Calculated properties

In experiments on BAs (F-43m), the volume is 13.63 Å³/atom (diffraction). We ran r2SCAN on boron arsenide (P42/mnm) and found that its volume is 14.4 Å3/atom.